Simulation summary

Heusler Co2TiAl was studied in PBEsol, where its shear modulus μ equals 105 GPa and its Young's modulus E equals 269 GPa. Within r²SCAN+rVV10, Ac4AgGeP3 in R3m is found to have a shear modulus μ of 33 GPa and a Young's modulus E of 86 GPa. Experiment gives LiCl (NaCl structure, Fm-3m) a Young's modulus of 47.97 GPa (polycrystal, 298 K, Voigt-Reuss-Hill average of single-crystal constants, from single-crystal elastic constants). Experiment gives LiCl (rock salt, Fm-3m) a shear modulus of 19.26 GPa (295 K, Hill average of measured single-crystal constants, ultrasonic pulse). Within r²SCAN+rVV10, lithium chloride in I-43d is found to have a shear modulus μ of 11 GPa and a Young's modulus E of 30 GPa. Within r2SCAN, Ni4Pd13Sn3 in P4mm is found to have a shear modulus μ of 61 GPa and a Young's modulus E of 165 GPa. Within r2SCAN, Bi2Te2O7 in C2/m is found to have a shear modulus μ of 21 GPa and a Young's modulus E of 52 GPa. Within r²SCAN+rVV10, InRhO2(OH)2 in Pm is found to have a shear modulus μ of 78 GPa and a Young's modulus E of 204 GPa. YScAl2O3N2 in Cmcm was studied in r2SCAN, where its shear modulus μ equals 120 GPa and its Young's modulus E equals 303 GPa. MnCoAl2 in Cmcm was studied in r2SCAN, where its shear modulus μ equals 84 GPa and its Young's modulus E equals 203 GPa. Ti3VN4 in Cmmm was studied in r2SCAN, where its shear modulus μ equals 201 GPa and its Young's modulus E equals 488 GPa. Ti2FeNiPbSb in R3m was studied in PBEsol, where its shear modulus μ equals 52 GPa and its Young's modulus E equals 138 GPa. Within r2SCAN, Rh3PtIn2Sb2 in P2/m is found to have a shear modulus μ of 48 GPa and a Young's modulus E of 129 GPa. Within PBEsol, TiTa2FeCoGeC3 in P4mm is found to have a shear modulus μ of 147 GPa and a Young's modulus E of 371 GPa. CeMnFeB6 in Imm2 was studied in r2SCAN, where its shear modulus μ equals 192.9 GPa and its Young's modulus E equals 441 GPa. As measured, SrCO3 (Pnma) has a shear modulus of 31 GPa (Brillouin scattering). Within r2SCAN, calcite-type strontium carbonate is found to have a shear modulus μ of 22 GPa and a Young's modulus E of 59 GPa. SrCaTa2O6 in Pmc21 was studied in r2SCAN, where its shear modulus μ equals 76 GPa and its Young's modulus E equals 199 GPa. BaCo3N2 in P-3m1 was studied in PBEsol, where its shear modulus μ equals 35 GPa and its Young's modulus E equals 89 GPa. Within r²SCAN+rVV10, Fr2SrCaBi2 in Pmc21 is found to have a shear modulus μ of 12 GPa and a Young's modulus E of 30.3 GPa. Within r²SCAN+U, Mn4O5(OH)3 in P1 is found to have a shear modulus μ of 78 GPa and a Young's modulus E of 200 GPa. Na2FeRuO6 in P21/c was studied in r²SCAN+U, where its shear modulus μ equals 73 GPa and its Young's modulus E equals 183 GPa. LiMnCuGa in F-43m was studied in r2SCAN, where its shear modulus μ equals 55 GPa and its Young's modulus E equals 136 GPa. Within r²SCAN+U, YCr2Mo5O12 in R3 is found to have a shear modulus μ of 72 GPa and a Young's modulus E of 192 GPa. Within r2SCAN, CoSn in R-3m is found to have a shear modulus μ of 22 GPa and a Young's modulus E of 57 GPa. LaCdAsO in P4/nmm was studied in r²SCAN+rVV10, where its shear modulus μ equals 40 GPa and its Young's modulus E equals 101 GPa. V15WFe32Al16 in Im-3m was studied in r2SCAN, where its shear modulus μ equals 163 GPa and its Young's modulus E equals 399 GPa. LaRhSb in Pnma was studied in r2SCAN, where its shear modulus μ equals 38 GPa and its Young's modulus E equals 101 GPa. Within r²SCAN+U, ThMo2Tc3O14 in R-3m is found to have a shear modulus μ of 44 GPa and a Young's modulus E of 117 GPa. Within r2SCAN, Y3Sc2Al3O12 in Ia-3d is found to have a shear modulus μ of 92 GPa and a Young's modulus E of 234 GPa. manganese tetrafluoride in I41md was studied in r²SCAN+U, where its shear modulus μ equals 22 GPa and its Young's modulus E equals 57 GPa. ScCoPdIn in P4/nmm was studied in r2SCAN, where its shear modulus μ equals 60 GPa and its Young's modulus E equals 155 GPa. Zr2Co2NiCuAl2 in R3m was studied in PBEsol, where its shear modulus μ equals 56 GPa and its Young's modulus E equals 151 GPa. Mg2HgNi3O6 in R-3m was studied in r²SCAN+U, where its shear modulus μ equals 39 GPa and its Young's modulus E equals 110 GPa. Within r²SCAN+U, Li6MgNiCr6O14 in R-3 is found to have a shear modulus μ of 96 GPa and a Young's modulus E of 237 GPa.